ZrNiAl (P-62m): calculated and measured properties

Lattice constant c
- calculated, DFT (PBE): 3.529 Å
- calculated, DFT (PBEsol): 3.487 Å
- calculated, r2SCAN meta-GGA: 3.517 Å
- expt.: 3.466 Å (X-ray diffraction)

Lattice constant a
- calculated, DFT (PBEsol): 6.814 Å
- calculated, r2SCAN meta-GGA: 6.839 Å
- calculated, DFT (PBE): 6.881 Å
- expt.: 6.915 Å (X-ray diffraction)